First-principles data

- AgAuAl2Se4 (space group I-4): DFT (PBEsol) (remark: without LO-TO splitting) top optical phonon 347 cm-1
- Ti3RuCu4 (space group P4/mmm): MACE-MPA-0 (machine-learned potential) (remark: without LO-TO splitting) top optical phonon 296 cm-1
- Mn2InGe (space group I4mm): DFT (r2SCAN) (remark: without LO-TO splitting) top optical phonon 253 cm-1
- rhombohedral barium bismuth oxide (space group R-3), ε_biax = +0.75% in the (11-20) plane: PET-MAD-S 1.6 (machine-learned potential) (remark: doubtful: the cells may differ in a second way, such as a distortion that only some of them made, so their differences needn't come from the stated change; without LO-TO splitting) top optical phonon 530 cm-1; vs experiment: unstrained BaBiO3 (monoclinic distorted perovskite, C2/m): highest zone-centre phonon 570 cm⁻¹ (Raman scattering)
- Ba2GaNbO6 (space group Fm-3m), ε_biax = +3% in the (111) plane: DFT (r2SCAN) (remark: without LO-TO splitting) top optical phonon 720 cm-1
- MgLu2GeO6 (space group R3), same cell size and shape as MgIn2GeO6: DFT (r2SCAN) (remark: without LO-TO splitting) top optical phonon 697 cm-1
- BaSrMgAs2 (space group Cmc2_1): DFT (r2SCAN) (remark: without LO-TO splitting) top optical phonon 270 cm-1
- Sr2Ga3Al (space group Cm): PET-MAD-S 1.6 (machine-learned potential) (remark: without LO-TO splitting) top optical phonon 256 cm-1
- BaCaAu2P2 (space group P-3m1): DFT-LDA (remark: without LO-TO splitting) top optical phonon 261 cm-1
- NaTlAg2Te2 (space group P-3m1): PET-OMAD-S (machine-learned potential) (remark: without LO-TO splitting) top optical phonon 150 cm-1
- ordered SrAgP0.5As0.5 (space group P-6m2): DFT (r2SCAN) (remark: without LO-TO splitting) top optical phonon 215 cm-1
- K2CaZrS4 (space group P2/m): PET-MAD-S 1.6 (machine-learned potential) (remark: without LO-TO splitting) top optical phonon 317 cm-1
- TiNbCN (space group R-3m): DFT (PBEsol) (remark: without LO-TO splitting) top optical phonon 684 cm-1
- CrMo4 (space group R-3m): PET-OMat-S (machine-learned potential) (remark: without LO-TO splitting) top optical phonon 234 cm-1
- BeZnS2 (space group P-4m2): PET-MAD-S 1.6 (machine-learned potential) (remark: without LO-TO splitting) top optical phonon 573 cm-1
- K2NiF4-type rubidium tetrafluorozincate: MACE-MPA-0 (machine-learned potential) (remark: without LO-TO splitting) top optical phonon 345 cm-1
- Mn2SnS4 (space group Cmmm), shear strain of +0.75% between the [010] and [100] directions: DFT (PBEsol) (remark: without LO-TO splitting) top optical phonon 303 cm-1
- ScNi4Au (space group F-43m), +2.4% uniaxial strain along [111]: PET-MAD-S 1.6 (machine-learned potential) (remark: without LO-TO splitting) top optical phonon 362 cm-1
- AuGa (space group P-6m2): DFT (r2SCAN) (remark: without LO-TO splitting) top optical phonon 152 cm-1
- ordered CdS0.75Te0.125Se0.125 (space group Pm), same cell size and shape as Hg8S6TeSe: DFT (r2SCAN) (remark: without LO-TO splitting) top optical phonon 276 cm-1
- ScCu4Cd (space group F-43m), +2.4% biaxial strain in (110), no Poisson relaxation: PET-MAD-S 1.6 (machine-learned potential) (remark: without LO-TO splitting) top optical phonon 279 cm-1
- YAg (space group P6_3/mmc): DFT (r2SCAN) (remark: without LO-TO splitting) top optical phonon 139 cm-1
- ZnInF6 (space group R-3), +3.6% shear strain between [0001] and [1-100]: PET-MAD-S 1.6 (machine-learned potential) (remark: without LO-TO splitting) top optical phonon 529 cm-1
- LaSb2O4Br (space group P4/mmm): CAM-B3LYP (remark: without LO-TO splitting) top optical phonon 553 cm-1
- AgBi3O6 (space group P2/m): DFT (r2SCAN) (remark: without LO-TO splitting) top optical phonon 576 cm-1
- CaAu2In (space group P4/mmm): DFT (r2SCAN) (remark: without LO-TO splitting) top optical phonon 195 cm-1
- ordered In0.5Al0.5P0.25As0.75 (space group P-4m2), +2% biaxial strain in (110), no Poisson relaxation: rev-vdW-DF2 (remark: without LO-TO splitting) top optical phonon 350 cm-1
- MAX-phase Ta2GaC, ε_biax = -1.2% in the (0001) plane: DFT (PBEsol) (remark: without LO-TO splitting) top optical phonon 696 cm-1
- SrNiSnN (space group P4/nmm): DFT (PBEsol) (remark: without LO-TO splitting) top optical phonon 638 cm-1
- CuAl2Se3Br (space group Cm), same cell size and shape as CuAl2Se3I: DFT (PBEsol) (remark: without LO-TO splitting) top optical phonon 390 cm-1
- Hf2TiPt9 (space group P-3m1): PET-OMAD-S (machine-learned potential) (remark: without LO-TO splitting) top optical phonon 208 cm-1
- manganese aluminum (space group Pm-3m), ε_biax = +1.6% in the (110) plane: DFT (PBEsol) (remark: without LO-TO splitting) top optical phonon 355 cm-1